Calculations on InSb₂S₄Cl [C2/m, No. 12] (on the r2SCAN+rVV10 structure) with G0W0@r²SCAN yield a calculated band gap of 2.38 eV. Experimentally, it has a band gap of 1.8 eV (UV-vis diffuse reflectance).

Calculations on rock-salt rubidium hydride [Fm3̄m, No. 225] with B3LYP yield a calculated band gap of 4.40 eV. Measurements on RbH (Fm-3m) find an optical gap of 4.91 eV (at an unstated temperature, by optical transmission).

Calculations on CdTmCsTe₃ [Cmcm, No. 63] with GGA-PBEsol (remark: 4f levels left out) yield a calculated band gap of 1.39 eV. In experiments on it, the band gap is 2.01 eV (orthorhombic).

Calculations on α-dysprosium(III) sulfide (on the r2SCAN structure) with CAM-B3LYP (remark: 4f levels left out) yield a calculated band gap of 4.23 eV. When it is measured, the band gap is 1.77 eV (orthorhombic).